r2SCAN gives nickeline (nickel monoarsenide) a shear modulus G of 58 GPa and a Young's modulus of 154 GPa. r2SCAN gives B1 Cu2 In1 S4 (space group #82) a shear modulus G of 39 GPa and a Young's modulus of 102 GPa. r²SCAN+rVV10 predicts that Ba1 I3 Na1 (space group #14) has a shear modulus G of 5 GPa and a Young's modulus of 13 GPa. r²SCAN+rVV10 predicts that Al2 Ca5 Sb6 (space group #55) has a shear modulus G of 28 GPa and a Young's modulus of 69 GPa. Experimentally, Al2 Ca5 Sb6 (Pbam) has a shear modulus of 24.8 GPa (polycrystal, 300 K, ultrasonic sound velocities). r2SCAN predicts that Cu2 I6 Tc1 (space group #14) has a shear modulus G of 4 GPa and a Young's modulus of 11 GPa. r²SCAN+rVV10 predicts that pyrite-type MgTe2 (space group Pa-3) has a shear modulus G of 26 GPa and a Young's modulus of 66 GPa. r2SCAN predicts that HfTaN (space group P4/nmm) has a shear modulus G of 124 GPa and a Young's modulus of 317 GPa. r2SCAN predicts that Bi1 Ti2 Zr1 (space group #63) has a shear modulus G of 36 GPa and a Young's modulus of 96 GPa.